SevenNet-l3i5 (machine-learned potential) run on Mg2Zr3O8 in C2/m, monoclinic (remark: without LO-TO splitting) finished: highest Γ-point phonon frequency = 638 cm^-1
PET-MAD-S 1.6 (machine-learned potential) run on BaSr3Pd in I4mm, tetragonal (remark: without LO-TO splitting) finished: highest Γ-point phonon frequency = 124 cm^-1
EAM (force field) run on Co3CuAl2 in P3m1, trigonal (remark: doubtful: it relaxed to a cell whose proportions differ from the given one's by over 8%; without LO-TO splitting) finished: highest Γ-point phonon frequency = 305 cm^-1
PET-OMat-S (machine-learned potential) run on Hf3FeCo2 in P4/mmm, tetragonal (remark: without LO-TO splitting) finished: highest Γ-point phonon frequency = 204 cm^-1
PET-OMat-S (machine-learned potential) run on Pt7AlGe2 in I4/mmm, tetragonal (remark: without LO-TO splitting) finished: highest Γ-point phonon frequency = 246 cm^-1
MACE-MPA-0 (machine-learned potential) run on Zn7Cu in Fmmm, orthorhombic (remark: without LO-TO splitting) finished: highest Γ-point phonon frequency = 156 cm^-1
MACE-MPA-0 (machine-learned potential) run on AgSc2CSn in P4/mmm, tetragonal (remark: without LO-TO splitting) finished: highest Γ-point phonon frequency = 559 cm^-1
PET-OMat-S (machine-learned potential) run on Ti3Pt4 in I4/mmm, tetragonal (remark: without LO-TO splitting) finished: highest Γ-point phonon frequency = 261 cm^-1
PET-OMAD-S (machine-learned potential) run on Al4NP2As in Pm, monoclinic (remark: without LO-TO splitting) finished: highest Γ-point phonon frequency = 613 cm^-1
rVV10 run on MoTi2SnS8 in P3m1, trigonal (remark: without LO-TO splitting) finished: highest Γ-point phonon frequency = 371 cm^-1
SevenNet-0 (machine-learned potential) run on Mg2AgGaTe3Se in Cm, monoclinic (remark: without LO-TO splitting) finished: highest Γ-point phonon frequency = 251 cm^-1
rVV10 run on C14N2H6SeS in P1 (remark: without LO-TO splitting) finished: highest Γ-point phonon frequency = 3130 cm^-1
PET-OMat-S (machine-learned potential) run on Ti3Mg5 in Pmmm, orthorhombic (remark: without LO-TO splitting) finished: highest Γ-point phonon frequency = 297 cm^-1
MACE-MPA-0 (machine-learned potential) run on Sn3Ge2Si in P3m1 (remark: without LO-TO splitting) finished: highest Γ-point phonon frequency = 313 cm^-1
rVV10 run on C8H9N3O2Se2 in P-1, triclinic (remark: without LO-TO splitting) finished: highest Γ-point phonon frequency = 3132 cm^-1
PBEsol run on CsZnCoH6 in P312, trigonal (remark: without LO-TO splitting) finished: highest Γ-point phonon frequency = 1888 cm^-1
PBEsol run on Fe2IrB3 in R32, rhombohedral (remark: without LO-TO splitting) finished: highest Γ-point phonon frequency = 674 cm^-1
r2SCAN+D3(BJ) run on β-indium monoselenide in P63/mmc, hexagonal, (0001) biaxial strain, ε = -2% (remark: without LO-TO splitting) finished: highest Γ-point phonon frequency = 237 cm^-1; vs experiment: unstrained InSe (P63/mmc): highest zone-centre phonon 227 cm⁻¹ (micro-Raman at room temperature)
rVV10 run on HgInTeI in P3m1, trigonal (remark: without LO-TO splitting) finished: highest Γ-point phonon frequency = 182 cm^-1
PBEsol run on PbSiO4 in F-43m, on the lattice of SnSiO4 (remark: without LO-TO splitting) finished: highest Γ-point phonon frequency = 1157 cm^-1
PET-OMat-S (machine-learned potential) run on Ti4Co3IrBi4 in P-43m, cubic (remark: without LO-TO splitting) finished: highest Γ-point phonon frequency = 269 cm^-1
LDA run on NaHTe in P4/nmm, tetragonal (remark: without LO-TO splitting) finished: highest Γ-point phonon frequency = 1928 cm^-1
HSE06 run on SrCo2SiGe in I4mm, tetragonal (remark: doubtful: a missing or small moment may come from starting with too little spin, or none; without LO-TO splitting) finished: highest Γ-point phonon frequency = 400 cm^-1
optB88-vdW run on COTe in R3m, rhombohedral, pressurized to 0.5 GPa (remark: without LO-TO splitting) finished: highest Γ-point phonon frequency = 1865 cm^-1
MACE-MPA-0 (machine-learned potential) run on ZnTa2O6 in P42/mnm (remark: without LO-TO splitting) finished: highest Γ-point phonon frequency = 854 cm^-1
PBEsol run on TiAg2Al in P4/mmm, on the lattice of TiCu2Al (remark: without LO-TO splitting) finished: highest Γ-point phonon frequency = 362 cm^-1
PBEsol run on CuAu-ordered Ga2PAs in P-4m2 (remark: without LO-TO splitting) finished: highest Γ-point phonon frequency = 344 cm^-1
PBEsol run on Pt3ZrO in Pm-3m, cubic (remark: without LO-TO splitting) finished: highest Γ-point phonon frequency = 435 cm^-1
PBEsol run on LiSeAsTe in Cm, monoclinic (remark: without LO-TO splitting) finished: highest Γ-point phonon frequency = 334 cm^-1
PET-MAD-S 1.6 (machine-learned potential) run on In7Sn5 in Pmm2 (remark: doubtful: it relaxed to a cell whose proportions differ from the given one's by over 8%; without LO-TO splitting) finished: highest Γ-point phonon frequency = 106 cm^-1
r2SCAN+rVV10 run on C6H8Cl2N2Ni in P2/c, monoclinic, pressurized to 6 GPa (remark: without LO-TO splitting) finished: highest Γ-point phonon frequency = 3281 cm^-1
SevenNet-l3i5 (machine-learned potential) run on Mg3Ag2P2Se in P4/mmm, tetragonal (remark: without LO-TO splitting) finished: highest Γ-point phonon frequency = 303 cm^-1